Simulation summary

formula, space group, functional, result, observed
Pb3RhSr, "I4mm, #107", DFT-PBEsol, average volume per atom 27.8 Å³ per atom, -
M-fergusonite lutetium niobate, -, "r²SCAN, of the electrons alone, at long wavelengths", refractive index 2.150; double refraction 0.123, -
CuInPt2, "P4/mmm, #123", DFT-r2SCAN, average volume per atom 15.4 Å³ per atom, -
Heusler Au2InYb, -, "phonons alone in r²SCAN, at 300 K", mean free path of conduction electrons at 300 K with the r2SCAN meta-GGA 6.3 nm, -
CaPd2Sr2, "R-3, #148", DFT-r2SCAN, formation energy from the elements -0.57 eV/atom, -
A15 Mo3Sn, -, isotropic Eliashberg theory in r²SCAN, T_c (isotropic Migdal–Eliashberg) 1.3 K, -
LiMg4Sb3, "R-3m, #166", r²SCAN+rVV10, effective mass of electrons 0.29 m_e, -
ZnGeAs2, P-4m2, DFT-HSE06, average volume per atom 22.7 Å³ per atom, ZnGeAs2 (I-42d): volume = 22.40 Å³/atom (diffraction)